Simulation summary

cubic rhodium zinc phosphide Rh7Zn4P6 in Im-3m was studied in DFT (r2SCAN), where its atomic volume equals 14 Å³ per atom.
the rhombohedral K1 O3 Sb1(0001) surface in R-3 (atoms: as cut) was studied in r2SCAN+rVV10, where its ionisation potential from a semi-local functional equals 3.74 eV and its electron affinity Eea calculated with a semilocal XC functional equals 0.39 eV.
Within HSE06+D3, defect chalcopyrite CdAl2S4 is found to have an atomic volume of 22 Å³ per atom. Experiment gives it a volume of 22.82 Å³/atom (diffraction).
Within HSE06+D3, trigonal Ba1 C4 Cs2 Mg2 O12 in P-3m1 is found to have a computed min. direct gap of 5.61 eV, a mass per unit volume of 3.99 g/cc and a formation energy with respect to competing phases of 30 meV per atom.
the Ge impurity in Al20Ga26B2N48 strained by −1.5% was studied in HSE (32% exact exchange), where its energy relative to the unstrained binaries equals 111 meV per cation.
the rhombohedral sodium bismuth telluride Na2Bi3Te6(01-18) surface in R-3m was studied in DFT (r2SCAN), where its E_surf equals 0.2 J m⁻².
silicon containing 10^20.25 aluminum atoms per cm³, grown in a 10^−1 bar hydrogen atmosphere at 625 °C and then heat-treated at 300 °C was studied in VASP (PBEsol with hybrid band edges), where its log10 of the free hole concentration p in cm⁻³ equals 19.66 and its dopant chemical potential relative to saturation equals 0.673 eV.
Within PET-MAD corrected by r2SCAN, by classical dynamics, natisite-type Na2TiGeO5 (element: Na, temperature: 600, vacancies: 2) is found to have an activation energy for Na diffusion with 2% Na vacancies from MD with a DFT-corrected potential of 0.40 eV.
Within our DFT code (PBE), the Ga2In2AsSb3/InAs heterostructure with a cation-first interface and −0.5% strain in InAs (remark: positive if it keeps its carrier in the second material) is found to have a VBO of -0.506 eV and a ΔECB of 0.348 eV.
Within DFT (r2SCAN), tetragonal potassium sodium oxide KNa5O3 in P4/nmm is found to have a computed band gap Eg of 2.4 eV.
Within our DFT code (PBE), Pt on 1-plane AlP on GaP(110) is found to have an electron SBH of 1.47 eV, an ideal work of separation of 1.58 J m⁻² and an index of interface behavior S of 0.11.
monoclinic Eu-Pd-In compound Eu2Pd2In in C2/c was studied in DFT (r2SCAN), where its computed band gap Eg equals 0.0 eV.